First-principles data

[DFT-PBE] TaN (space group P-62m), -0.8% uniaxial strain along [0001]: DOS within ~0.2 eV of EF = 0.093 states/eV per atom
[DFT (LDA)] In2SbBi (space group P4mm) (remark: doubtful): DOS within ~0.2 eV of EF = 0.279 states/eV per atom
[EAM (force field)] WMo3 (space group P4/mmm), +1.5% biaxial strain in the (001) plane, other dimensions held: strain energy per atom = 14.56 meV per atom, average in-plane stress (tensile positive) = 9.552 GPa
[PET-MAD-S 1.6 (machine-learned potential)] Sn2GeS3 (space group P-3m1): E_f = -0.33 eV per atom
[DFT-r2SCAN] Cs2KNi2F9 (space group P6_3/mmc): computed gap between occupied and unoccupied bands at the sampled k-points (may overestimate the band gap, reported as 0 below 0.1 eV) = 1.05 eV
[MACE-MPA-0+D3(BJ) (machine-learned potential)] TiSn3S3Se5 (space group P3m1): GH = 18.61 GPa, E_Hill = 46.61 GPa, elastic stiffness constant C11 = 108.2 GPa, elastic stiffness constant C12 = 37.67 GPa, elastic stiffness constant C13 = 8.04 GPa, elastic stiffness constant C33 = 28.41 GPa
[DFT-r2SCAN] body-centered cubic Ti, under 5 GPa: V/N = 16.5 Å³ per atom; vs experimental value: Ti (Im-3m) at ambient pressure: volume 17.68 Å³/atom (298 K, diffraction)
[DFT (LDA)] Zr3CN (space group R3c), +3.6% (0001) biaxial strain: DOS within ~0.2 eV of EF = 0.786 states/eV per atom, strain energy per atom = 45.03 meV per atom, average in-plane stress (tensile positive) = 13.34 GPa